[PET-OMAD-S (machine-learned potential)] CaAuIn (space group Pnma), at 1 GPa: average volume per atom = 22.9 Å³ per atom [measured: CaAuIn (Pnma) at ambient pressure: volume = 23.72 Å³/atom (diffraction)]
[r2SCAN] ordered Sr0.5Ca0.5O (space group No. 166): average volume per atom = 15.5 Å³ per atom
[r2SCAN] CuGa2Te4 (space group P-42m): average volume per atom = 29.5 Å³ per atom
[HSEsol] Ni1 Zn13 (space group No. 12): average volume per atom = 13.9 Å³ per atom
[PBEsol] Hg1 Pb1 Te2 (space group No. 12): average volume per atom = 30.0 Å³ per atom
[PBEsol] Co9 Ta2 W1 (space group No. 160): average volume per atom = 11.4 Å³ per atom
[LDA] ordered Sn0.125Si0.875 (space group No. 121): average volume per atom = 21.2 Å³ per atom
[rVV10] ordered SnS1.5Te0.5 (space group No. 156): average volume per atom = 25.9 Å³ per atom
[PBEsol] ordered Sn0.5Ge0.5Se (space group No. 12), under uniaxial strain of -2% in the [0001] direction: average volume per atom = 23.6 Å³ per atom
[bond-order (force field)] ZnTe (space group P6422), -3% biaxial strain in the (10-10) plane: average volume per atom = 24.0 Å³ per atom [measured: unstrained ZnTe (F-43m): volume = 28.22 Å³/atom (diffraction)]
[PET-OMat-S (machine-learned potential)] Ba3 Bi1 O1 (space group No. 221), under biaxial strain of +2% in the (111) plane: average volume per atom = 34.4 Å³ per atom
[GFN1-xTB (tight binding)] 3C-SiC: average volume per atom = 11.3 Å³ per atom [measured: volume = 10.35 Å³/atom (diffraction)]